Calculated properties

Crystal	Space group	System	Method	Remark	Result	experimental value
orthorhombic Sr₂Ga₂O₅(110) surface	Ima2, #46	-	band alignment in G0W0 (on r2SCAN's bands)	about 2.1 eV more on a face of like energy; the crystal distorts in a learned potential	G₀W₀ ionisation potential (IP) 5.76 eV; G0W0 electron affinity of the most stable surface 1.60 eV	-
tetragonal Ba₂CaTi₃O₉(001) surface	P4/mmm, #123	-	band alignment in G0W0 (on r2SCAN's bands)	from the mean of two faces 3.3 eV apart; about 1.8 eV more on a face of like energy; the crystal distorts in a learned potential	G₀W₀ ionisation potential (IP) 5.39 eV; G0W0 electron affinity of the most stable surface 1.89 eV	-
monoclinic Al₃AsTe₃(001) surface	Cm, #8	-	band alignment in G0W0 (on r2SCAN's bands)	from the mean of two faces 0.4 eV apart	G₀W₀ ionisation potential (IP) 5.93 eV; EA (G0W0) 4.26 eV	-
monoclinic GeSe₃(001) surface	P2₁/m, #11	against: water	band alignment in G0W0 (on r2SCAN's bands)	from the mean of two faces 0.3 eV apart; the crystal distorts in a learned potential	G₀W₀ ionisation potential (IP) 5.26 eV; EA (G0W0) 4.76 eV; CBM energy above the H⁺/H₂ redox level at pH 7 (G₀W₀) -0.73 eV; depth of the G₀W₀ valence band maximum below the water oxidation level at pH 7 0.01 eV; lesser of the hydrogen and oxygen evolution margins in neutral water from single-shot GW -0.73 eV	-
tetragonal NbO(AsO₄)	P4/n, #85	(001) facet	band alignment in G0W0 (on r2SCAN's bands)	-	G₀W₀ ionisation potential (IP) 10.74 eV; G0W0 electron affinity of the most stable surface 5.39 eV	-
orthorhombic HfSnTe₄(010) surface	Cmc2₁, #36	against: InP	band alignment in G0W0 (on r2SCAN's bands)	-	G₀W₀ ionisation potential (IP) 5.02 eV; EA (G0W0) 4.32 eV; ΔE_c relative to InP (G0W0) 0.22 eV; E_v(InP) − E_v at the G0W0 level -0.96 eV; lower of the electron and hole barriers from InP (G0W0) -0.96 eV	-
tetragonal Ba₃SrZr₄O₁₂(100) surface	I4/mmm, #139	-	band alignment in G0W0 (on r2SCAN's bands)	from the mean of two faces 1.5 eV apart	G₀W₀ ionisation potential (IP) 5.91 eV; G0W0 electron affinity of the most stable surface 0.70 eV	-
Ga2AlAsSe3	Cm	(001) surface	band alignment in G0W0 (on r2SCAN's bands)	from the mean of two faces 0.7 eV apart	G₀W₀ ionisation potential (IP) 6.53 eV; EA (G0W0) 4.76 eV	-
Cd3Te2S	Cc	(010) surface	band alignment in G0W0 (on r2SCAN's bands)	-	G₀W₀ ionisation potential (IP) 6.44 eV; G0W0 electron affinity of the most stable surface 4.69 eV	-
ZnTe(110) surface	-	-	band alignment in G0W0 (on r2SCAN's bands)	-	G₀W₀ ionisation potential (IP) 6.19 eV; G0W0 electron affinity of the most stable surface 3.54 eV	ionisation energy = 5.75 eV ((110) face); ZnTe (cubic, F-43m): electron affinity = 3.53 eV (298 K)
hexagonal ordered W₀.₇₅Mo₀.₂₅Se₂(0001) surface	P-6m2, #187	-	band alignment in G0W0 (on r2SCAN's bands)	-	G₀W₀ ionisation potential (IP) 5.59 eV; G0W0 electron affinity of the most stable surface 4.21 eV	-
orthorhombic MgZn₂S₃(100) surface	Cmc2₁, #36	-	band alignment in G0W0 (on r2SCAN's bands)	-	G₀W₀ ionisation potential (IP) 7.77 eV; CBM energy above the H⁺/H₂ redox level at pH 7 (G₀W₀) 0.64 eV; depth of the G₀W₀ valence band maximum below the water oxidation level at pH 7 2.52 eV; lower of the G0W0 driving forces for HER and OER on the most stable facet at pH 7 0.64 eV	-
zinc-blende GaP	F-43m	(110) surface, atoms: as cut	band alignment in G0W0 (on r2SCAN's bands)	-	G₀W₀ ionisation potential (IP) 5.88 eV; EA (G0W0) 3.48 eV	ionisation energy = 6.01 eV ((110) face), electron affinity = 3.45 eV (single crystal, (110) face, cleaved surface, approximate preliminary value, photoemission)
pyrochlore Pr₂Sn₂O₇(211) surface	-	-	band alignment in G0W0 (on r2SCAN's bands)	a learned potential puts a cut that couldn't be used 0.40 J/m² lower; 4f levels left out	G₀W₀ ionisation potential (IP) 7.53 eV; G0W0 electron affinity of the most stable surface 2.55 eV	-
monoclinic Bi₂WO₆(20-1) surface	C2/m, #12	-	band alignment in G0W0 (on r2SCAN's bands)	-	G₀W₀ ionisation potential (IP) 7.73 eV; G0W0 electron affinity of the most stable surface 4.46 eV	-
ZnGaAsS	R3m	(11-20) surface	band alignment in G0W0 (on r2SCAN's bands)	-	G₀W₀ ionisation potential (IP) 6.06 eV; EA (G0W0) 3.99 eV; CBM energy above the H⁺/H₂ redox level at pH 7 (G₀W₀) 0.03 eV; depth of the G₀W₀ valence band maximum below the water oxidation level at pH 7 0.80 eV; lower of the G0W0 driving forces for HER and OER on the most stable facet at pH 7 0.03 eV	-
Ca5CdO6	C2/m	(131) surface, atoms: as cut	G₀W₀@r2SCAN, with the vacuum from r2SCAN	-	G₀W₀ ionisation potential (IP) 5.86 eV; EA (G0W0) 0.53 eV	-
Ge3TeSe2	P3m1	(01-12) surface	band alignment in G0W0 (on r2SCAN's bands)	a learned potential puts a cut that couldn't be used 0.15 J/m² lower	G₀W₀ ionisation potential (IP) 5.19 eV; EA (G0W0) 4.43 eV; CBM energy above the H⁺/H₂ redox level at pH 7 (G₀W₀) -0.41 eV; depth of the G₀W₀ valence band maximum below the water oxidation level at pH 7 -0.06 eV; lower of the G0W0 driving forces for HER and OER on the most stable facet at pH 7 -0.41 eV	-
rhombohedral TlErTe₂(10-14) surface	R-3m, #166	-	band alignment in G0W0 (on r2SCAN's bands)	4f levels left out	G₀W₀ ionisation potential (IP) 4.72 eV; EA (G0W0) 3.27 eV	-
cubic BaSrInSbO₆(100) surface	F-43m, #216	-	band alignment in G0W0 (on r2SCAN's bands)	from the mean of two faces 1.2 eV apart; the crystal distorts in a learned potential	G₀W₀ ionisation potential (IP) 6.47 eV; G0W0 electron affinity of the most stable surface 2.91 eV	-
orthorhombic YAlSe₃(010) surface	Cmc2₁, #36	-	band alignment in G0W0 (on r2SCAN's bands)	-	G₀W₀ ionisation potential (IP) 7.63 eV; G0W0 electron affinity of the most stable surface 4.26 eV	-
monoclinic SbS₂(010) surface	C2/m, #12	atoms: as cut	band alignment in G0W0 (on r2SCAN's bands)	-	G₀W₀ ionisation potential (IP) 5.96 eV; EA (G0W0) 4.32 eV	-
trigonal BaMg₂P₂(11-20) surface	P-3m1, #164	-	band alignment in G0W0 (on r2SCAN's bands)	-	G₀W₀ ionisation potential (IP) 4.91 eV; EA (G0W0) 2.77 eV	-
Rb2W(O2)4	P21/c	(010) surface	band alignment in G0W0 (on r2SCAN's bands)	about 0.6 eV less on a face of like energy	G₀W₀ ionisation potential (IP) 7.29 eV; G0W0 electron affinity of the most stable surface 1.79 eV	-
chalcopyrite MgSnAs2	I-42d	(110) surface, against: GaAs	band alignment in G0W0 (on r2SCAN's bands)	-	G₀W₀ ionisation potential (IP) 5.97 eV; EA (G0W0) 4.61 eV; ΔE_c relative to GaAs (G0W0) -0.45 eV; E_v(GaAs) − E_v at the G0W0 level 0.23 eV; lower of the electron and hole barriers from GaAs (G0W0) -0.45 eV	-
yavapaiite-type BaGe(PO₄)₂(11-2) surface	C2/m, #12	-	G₀W₀@r2SCAN, with the vacuum from r2SCAN	-	G₀W₀ ionisation potential (IP) 9.95 eV; EA (G0W0) 1.95 eV	-
trigonal Bi₄As₂S₃(01-13) surface	P-3m1, #164	against: CdTe	band alignment in G0W0 (on r2SCAN's bands)	-	G₀W₀ ionisation potential (IP) 5.30 eV; EA (G0W0) 4.42 eV; ΔE_c relative to CdTe (G0W0) 0.07 eV; E_v(CdTe) − E_v at the G0W0 level -0.99 eV; lower of the electron and hole barriers from CdTe (G0W0) -0.99 eV	-
InGeO3	P-31m	(0001) surface	band alignment in G0W0 (on r2SCAN's bands)	about 0.5 eV more on a face of like energy	G₀W₀ ionisation potential (IP) 7.71 eV; EA (G0W0) 4.10 eV; depth of the G₀W₀ valence band maximum below the water oxidation level at pH 7 2.45 eV	-
wolframite InTaO₄(010) surface	-	-	band alignment in G0W0 (on r2SCAN's bands)	-	G₀W₀ ionisation potential (IP) 8.37 eV; G0W0 electron affinity of the most stable surface 2.60 eV	-
rhombohedral HgGa₂S₂(0001) surface	R-3m, #166	-	band alignment in G0W0 (on r2SCAN's bands)	-	G₀W₀ ionisation potential (IP) 6.46 eV; EA (G0W0) 4.07 eV	-
orthorhombic Li₂SnTeO₆(010) surface	Pnn2, #34	-	G₀W₀@r2SCAN, with the vacuum from r2SCAN	-	G₀W₀ ionisation potential (IP) 9.60 eV; EA (G0W0) 4.55 eV	-
Li2TiSiO5	P4/nmm	(001) surface	band alignment in G0W0 (on r2SCAN's bands)	-	G₀W₀ ionisation potential (IP) 7.09 eV; G0W0 electron affinity of the most stable surface 0.64 eV	-